## monoclinic Fe$_{5}$Pd$_{7}$ (space group C2/m, no. 12)
DFT-r2SCAN results
total magnetic moment per atom: 1.5 μ_B/atom

## tetragonal WFePt$_{2}$ (space group P4/mmm, no. 123)
EAM (force field) results
shear modulus (VRH average): 50.02 GPa
VRH-averaged elastic modulus E: 138.3 GPa
stiffness matrix element C11: 312.3 GPa
stiffness matrix element C12: 111.5 GPa
stiffness matrix element C13: 175.9 GPa
stiffness matrix element C33: 224.6 GPa

## YNiO3 (space group Pnma), (100) surface, 5.5 Å film
DFT-PBEsol results
surface energy per unit area: 1.3 J m-2

## TaIrGe (space group F-43m), (110) surface, 8.4 Å film
SG4 results
calculated bandgap energy: 0.0 eV
experiment: bulk TaIrGe (cubic half-Heusler (LiAlSi-type), F-43m): band gap 1.64 eV (ceramic, 300 K, UV-vis diffuse reflectance)

## monoclinic CaLaPdCu (space group Pm, no. 6)
DFT-PBEsol results
cell volume per atom: 24 Å3/atom

## Ba5Sr4Mg (space group P4/mmm)
DFT-PBEsol results
stiffness matrix element C33: 11.69 GPa
stiffness matrix element C44: 12.35 GPa
VRH Poisson's ratio: 0.283
polycrystalline P-wave velocity: 2.369 km/s
polycrystalline shear wave velocity: 1.303 km/s
Θ$_{D}$ (elastic): 115.3 K

## Y3Pd2Sn3 (space group P31m), Pt substituting for Pd, 1 in 6
DFT-PBEsol results
ΔE$_{sub}$: -0.5 eV

## tetragonal In$_{4}$AlP$_{4}$As (space group I$\bar{4}$m2, no. 119)
DFT-r2SCAN results
electron effective mass m*: 0.10 m₀

## tetragonal Mg$_{4}$Zr$_{5}$ (space group I4/mmm, no. 139), neutral missing Zr atom (next to 6 Mg and 6 Zr), zirconium-rich, 27 atoms/cell
DFT-PBEsol results
defect formation enthalpy ΔH$_{f}$: 1.7 eV

## Ba4AgGe (space group C2/c), neutral Ba vacancy (site 1 of 2), 24-atom cell, from the pure elements
DFT-HSE06 results
remark: doubtful: it includes the strain energy of another functional's geometry
defect formation enthalpy ΔH$_{f}$: 0.2 eV

## Sr4Al3In (space group Pm)
DFT-r2SCAN results
formation enthalpy: -0.3 eV/atom

## triclinic NbSeSI$_{2}$ (space group P$\bar{1}$, no. 2), isolated sheet, 1-layer
SevenNet-l3i5 (machine-learned potential) results
remark: doubtful: it includes the strain energy of another functional's geometry
formation enthalpy: -0.7 eV/atom

## barite (BaSO$_{4}$), (100) face, 4.4-Å-thick slab
DFT-r2SCAN results
electron affinity χ: 1.1 eV

## tetragonal Ti$_{5}$CN$_{4}$ (001) (space group I4/mmm, no. 139), 10.6-Å-thick slab
DFT-HSE06 results
remark: doubtful: it includes the strain energy of another functional's geometry
surface energy per unit area: 1.5 J m-2

## CsAgBr$_{2}$, (100) surface slab, thickness ≈ 10 Å, Li substituted for the outermost Ag
vdW-DF3-opt1 results
ionization potential (IP): 5.4 eV

## tetragonal Y$_{5}$Au$_{2}$Sb (space group I4/mcm, no. 140), neutral Y self-interstitial, calculated in a cell of 32 atoms
DFT-r2SCAN results
maximum change in position of a host atom: 0.724 Å